{"formula": "In3P2As", "sg": "Imm2", "xc": "PBEsol+D3", "volume [Å³/atom]": 26.3}
{"formula": "hcp Cu", "sg": "P63/mmc", "xc": "SevenNet-0 (machine-learned potential)", "volume [Å³/atom]": 11.8, "measured": "Cu (Fm-3m): volume 11.60 Å³/atom (diffraction)"}
{"formula": "YLaS3", "sg": "P3m1", "case": "-0.5% uniaxial strain parallel to [11-20]", "xc": "LDA", "volume [Å³/atom]": 23.5}
{"formula": "GaBNAs", "sg": "P-6m2", "case": "+2% uniaxial strain along [11-20]", "xc": "r²SCAN+D4", "volume [Å³/atom]": 16.3}
{"formula": "Zn3CdO4", "sg": "Cm", "case": "under biaxial strain of -1% in the (100) plane", "xc": "MACE-MPA-0 (machine-learned potential)", "volume [Å³/atom]": 13.3}
{"formula": "Al2RuBiO6", "sg": "R3", "xc": "PBE", "volume [Å³/atom]": 10.8}
{"formula": "Ba2SiVS6", "sg": "P-3m1", "xc": "PBEsol", "volume [Å³/atom]": 21.3}
{"formula": "Hf3ZrS3Se5", "sg": "P3m1", "case": "+2.4% biaxial strain in the (0001) plane", "xc": "PET-OMAD-S+D3(BJ) (machine-learned potential)", "volume [Å³/atom]": 22.4}
{"formula": "CSn3O8", "sg": "R3m", "xc": "SevenNet-l3i5+D3(BJ) (machine-learned potential)", "volume [Å³/atom]": 23.0}
{"formula": "Ti2SrBaO6", "sg": "P4/mmm", "xc": "rigid-ion Morse (force field)", "volume [Å³/atom]": 12.4}
{"formula": "ZrCl4", "sg": "P2/c", "xc": "PET-OMAD-S+D3(BJ) (machine-learned potential)", "volume [Å³/atom]": 25.6, "measured": "volume 27.82 Å³/atom (diffraction)"}
{"formula": "Zr3HfSe8", "sg": "P4/mmm", "case": "under 5 GPa pressure", "xc": "PBEsol", "volume [Å³/atom]": 21.8}
{"formula": "Zr2SeTe3", "sg": "P3m1", "case": "+2.4% uniaxial strain parallel to [1-100]", "xc": "rVV10", "volume [Å³/atom]": 30.6}
{"formula": "fergusonite NbYO4", "sg": "C2/c", "case": "+2.25% uniaxial strain parallel to [001]", "xc": "vdW-DF", "remark": "doubtful: this method may have relaxed the cell to another structure than the given one", "volume [Å³/atom]": 13.1, "measured": "unstrained NbYO4 (C2/c): volume 12.36 Å³/atom (diffraction)"}
{"formula": "TiPtS4", "sg": "P2/m", "xc": "PBE+D3(BJ)", "volume [Å³/atom]": 18.2}
{"formula": "Fe7La2Ba4O15", "sg": "Cmmm", "xc": "PBE+U", "volume [Å³/atom]": 14.9}